ZrSnO$_{4}$ (Cmmm) by DFT-r2SCAN (remark: without LO-TO splitting) → top zone-centre optical mode 765 cm-1
CdSO4 (I-4) by PET-MAD-S 1.6 (machine-learned potential) → mean atomic volume 17 Å^3/atom [experiment: CdSO4 (Pmn21): volume 12.12 Å³/atom (diffraction)]
Pd$_{5}$Ge (C2/m) by DFT-r2SCAN → electronic DOS in a window of about ±0.2 eV centered on the Fermi energy 0.566 states/eV per atom
LaAuCuGa (R3m), in the unit cell of LaNiCuGa by DFT-HSE06 → computed VBM–CBM gap 0.0 eV
Rh5Au4 (I4/mmm) by PET-OMat-S (machine-learned potential) → E$_{form}$ 0.2 eV atom⁻¹
CsC2O2 (C2/m), -2.4% uniaxial strain along [010] by DFT-r2SCAN → mean atomic volume 19 Å^3/atom
Al$_{2}$Te$_{3}$ (Imm2) by PBE0 → computed lowest direct band-gap energy E$_{dir}$ 2.482 eV [experiment: Al2Te3 (hexagonal, P63mc): band gap 2.2 eV]
Pb$_{2}$SnS$_{3}$ (Immm), biaxially strained by +0.5% in the (010) plane by AM05 → E$_{strained}$ − E$_{unstrained}$ 0.602 meV per atom, ⟨σ$_{∥}$⟩ (tension positive) 0.740 GPa